Calculated properties

[DFT-PBEsol] trigonal Li2PbSe2 in P-3m1 (remark: without LO-TO splitting): highest-frequency Γ mode without LO–TO splitting = 324 cm-1
[PET-OMat-S (machine-learned potential)] cubic ZrNiCu4 in F-43m: average volume per atom = 13.3 Å³/atom
[MVS] tetragonal Ga2AsSb in P-4m2, +1.5% equibiaxial strain in (001): calculated direct gap E_g,dir = 1.378 eV [experiment: unstrained GaAs0.5Sb0.5 (alloy, F-43m): band gap = 0.81 eV]
[DFT-HSE06] TlGeGaF6 in P3: calculated direct gap E_g,dir = 5.783 eV
[DFT-r2SCAN] tetragonal SrAl2S4 in I422, +0.8% equibiaxial strain in (110): cell length a = 7.505 angstrom, c-axis lattice parameter = 5.942 angstrom, mass density = 2.678 g cm⁻³, average nearest-neighbor distance = 2.393 angstrom, minimum first-shell distance around Sr = 3.174 angstrom, first-shell Sr bond distance (max.) = 3.195 angstrom
[r2SCAN+rVV10] tetragonal Mn3Co4Si in I4/mmm: total magnetic moment per atom = 1.62 Bohr magnetons per atom
[BEEF-vdW] tetragonal NbPt6Ga in P4/mmm: ΔE_f = -0.55 eV/atom
[AK13] Ruddlesden–Popper Sr3Ti2O7 in I4/mmm, +1.6% biaxial strain in the (001) plane, other dimensions held: relative permittivity ε_r (electronic contribution, averaged over directions) = 4.852, long-wavelength index of refraction (isotropic average) = 2.203, birefringence (n_e − n_o) = -0.046 [experiment: unstrained Sr3Ti2O7 (I4/mmm): electronic permittivity = 4.7 (powder, infrared reflectivity fit)]
[DFT-PBEsol] Ge3Si in Pmma: lowest ω_opt(Γ) (< 0 if imaginary) = 67.17 cm-1
[DFT-r2SCAN] FeIrSi2 in P4/mmm: average volume per atom = 11.8 Å³/atom
[HSE06+D3(BJ)] monoclinic As4Se4I3Br in Cm: ΔE_f = -0.33 eV/atom
[DFT-HSE06] hexagonal VTe2 in P-6m2: maximum local spin moment = 1.497 μ_B